Computed values

Crystal; Symmetry; Case; Functional; Volume [Å³ per atom]; experiment
Sc4SrBaO8; P-31m, no. 162; -; DFT (LDA); 16; -
dicobalt triselenide; P21/m, no. 11; -; DFT-PBEsol; 16; -
alpha-elemental tin; Fd-3m, no. 227; -; DFT-r2SCAN; 35; volume = 34.19 Å³/atom (diffraction)
Hg2BeTe3; P-3m1; -; DFT-HSE06; 25; -
Fe2TeSe6; P42/mnm, no. 136; -; DFT-PBEsol; 21; -
NiCo2Fe3; P-3m1, no. 164; -; DFT-r2SCAN; 11; -
Co9WTa2; R3m, no. 160; -; MACE-MPA-0 (machine-learned potential); 12; -
Hf4N3; R-3m, no. 166; under biaxial strain of +3% in the (0001) plane; DFT-PBEsol; 13; -
PbFeGe; Pbcm, no. 57; -; DFT-r2SCAN; 19; -
Ta4BaC6; P4/mmm, no. 123; [110] axis strained uniaxially by +2%; CHGNet 0.3.0 (machine-learned potential); 15; -
barium carbonate; R32, no. 155; -; DFT-r2SCAN; 17; BaCO3 (Pnma): volume = 15.19 Å³/atom (diffraction)
NaRbFrSb; P-3m1, no. 164; -; PET-MAD-S 1.6+D3(BJ) (machine-learned potential); 43; -
NbS2; P-6m2; -; r2SCAN+D3(BJ); 19; -
Mg2BaSi2O7; C2/c, no. 15; -; rigid-ion Morse (force field); 13; volume = 13.19 Å³/atom (diffraction)
InLi2AgF6; R3, no. 146; -; SevenNet-0 (machine-learned potential); 13; -
Y5OSe4; I4/m, no. 87; -; DFT-PBEsol; 21; -